## IrCu2Zn [I4/mmm]
r2SCAN meta-GGA results
electron-phonon resistivity at 300 K: 11 μΩ·cm

## K3NaN4Br2 [Cm]
DFT (PBEsol) results
compression modulus: 18 GPa

## CaAl [Cmcm], lattice fixed to that of SrAl
DFT (PBEsol) results
mean nearest-neighbor separation: 3.028 Å
mean bond length between the Ca site and its 7 nearest neighbours: 3.442 Å

## Be2SSe [P-4m2], at 2 GPa
HSE06 hybrid DFT results
theoretical minimum vertical band gap: 3.577 eV

## LiScSTe [P3m1]
MACE-MPA-0 (machine-learned potential) results
Voigt–Reuss–Hill shear modulus: 19.12 GPa
VRH-averaged elastic modulus E: 50.44 GPa
second-order elastic constant C11: 83.28 GPa
second-order elastic constant C12: 31.00 GPa
second-order elastic constant C13: 27.94 GPa
second-order elastic constant C33: 79.20 GPa

## RbLiCdSeS [C2221]
HSE06 hybrid DFT results
remark: doubtful: it includes the strain energy of another functional's geometry
ΔE_mix vs. I-4m2 RbLiCdS2 and I-4m2 RbLiCdSe2: 2.434 meV/atom

## SbOCl2Br [C2/m]
r2SCAN meta-GGA results
hole eff. mass (directional harmonic avg.): 2.058 m_0

## ordered Ba0.8Sr0.2O [I4/m]
r2SCAN+D4 results
wavenumber of the lowest-lying optical phonon at the Brillouin zone centre (negative if imaginary): 75.90 1/cm
mean high-frequency relative permittivity: 3.836
polarization-averaged long-wavelength refractive index: 1.959
optical anisotropy Δn (ne − no): 0.004

## Hg3SSe2 [Cc]
DFT-LDA results
V/N: 27 Å3/atom

## ScGa2Zr3N6 [C2/m]
r2SCAN meta-GGA results
formation enthalpy: -1.3 eV/atom

## TiPdPtIn [F-43m]
BEEF-vdW results
formation enthalpy: -0.6 eV/atom

## ZrTiCSe [R3m]
DFT (PBEsol) results
remark: without LO-TO splitting
ω_max(Γ): 564 1/cm

## Ba2SrRuO6 [I4/m]
DFT (PBEsol) results
remark: not the ground state
electronic density of states near the Fermi level (within about 0.2 eV): 0.539 states/eV per atom
electron spin polarization in an energy window around EF: 89.69 %
second-order elastic constant C11: 153.9 GPa
second-order elastic constant C12: 91.51 GPa
second-order elastic constant C13: 76.65 GPa
second-order elastic constant C33: 221.2 GPa

## Al5Sn [Cmmm]
SG4 results
formation enthalpy: 0.1 eV/atom

## Ni2Cl5F3 [Cm]
DFT (PBEsol) results
remark: not the ground state
formation enthalpy: -0.7 eV/atom

## MgPtZn [Pm]
AM05 results
electronic density of states near the Fermi level (within about 0.2 eV): 0.304 states/eV per atom

## Sr4ZnTl [P4/mmm]
MACE-MPA-0 (machine-learned potential) results
Voigt–Reuss–Hill shear modulus: 12.81 GPa
VRH-averaged elastic modulus E: 31.85 GPa
second-order elastic constant C11: 42.54 GPa
second-order elastic constant C12: 7.55 GPa
second-order elastic constant C13: 14.04 GPa
second-order elastic constant C33: 30.50 GPa

## VSi2 [Fddd]
r2SCAN meta-GGA results
V/N: 13 Å3/atom
experiment: VSi2 (P6422): volume 12.82 Å³/atom (diffraction)

## CaIr2SiSn [I4mm]
r2SCAN meta-GGA results
wavenumber of the lowest-lying optical phonon at the Brillouin zone centre (negative if imaginary): 116.9 1/cm

## Sn2Ge4SiC [Fmm2]
r2SCAN meta-GGA results
electronic density of states near the Fermi level (within about 0.2 eV): 0.028 states/eV per atom

## Mg3O2Se [Cc]
SevenNet-l3i5 (machine-learned potential) results
Voigt–Reuss–Hill shear modulus: 24.86 GPa
VRH-averaged elastic modulus E: 66.52 GPa
frequency of the highest optical mode at Γ in the computed cell: 477.1 1/cm
VRH Poisson's ratio: 0.338
isotropic aggregate VP: 5.641 km s⁻¹
speed of sound (shear waves, polycrystal): 2.791 km s⁻¹

## Cs4Au2SbAs [Amm2]
PBEsol+D3(BJ) results
hole eff. mass (directional harmonic avg.): 0.804 m_0

## InSiS3 [P-31m]
vdW-DF3-opt2 results
compression modulus: 36 GPa

## BaSrCaF6 [Imm2]
r2SCAN meta-GGA results
V/N: 16 Å3/atom